Computed values

IrPd2Al4 [Cmmm] by rev-vdW-DF2 -> V/N 15.4 Å^3/atom
Ca2MgGa3 [R-3m, #166] by HSE -> V/N 22.3 Å^3/atom
IrCuGaAl [Cmme] by r2SCAN+SOC -> V/N 13.4 Å^3/atom
YScV2O8 [I-4, #82] by GGA-PBEsol -> V/N 11.0 Å^3/atom
CaMg2Sb2 [P-3m1, #164], at 8 GPa by LDA -> V/N 23.4 Å^3/atom [lab value: CaMg2Sb2 (P-3m1) at ambient pressure: volume = 28.51 Å³/atom (diffraction)]
InGa5BSb7 [R3m, #160] by PET-OMAD-S (machine-learned potential) -> V/N 27.7 Å^3/atom
V2CSn MAX phase [P63/mmc, #194] by LDA -> V/N 12.8 Å^3/atom
IrRuCuAl [F-43m, #216] by MACE-MPA-0 (machine-learned potential) -> V/N 13.4 Å^3/atom
AlB3N3P [Cm, #8] by GGA-PBEsol -> V/N 9.9 Å^3/atom
VIr [Pm-3m, #221] by HISS -> V/N 14.4 Å^3/atom [lab value: VIr (P4/mmm): volume = 14.00 Å³/atom (diffraction)]
WTaC2 [Pmm2, #25] by MACE-MPA-0 (machine-learned potential) -> V/N 10.8 Å^3/atom
LaAuSe2 [Pnnm, #58] by WC -> V/N 27.1 Å^3/atom